Calculated properties

At the PET-MAD-S 1.6 (machine-learned potential) level, rock-salt ScN (remark: without LO-TO splitting) shows a highest optical phonon frequency at Γ of 364 cm⁻¹. Measurements on ScN (Fm-3m) find a highest zone-centre phonon of 340.7 cm⁻¹ (film, spectroscopic ellipsometry).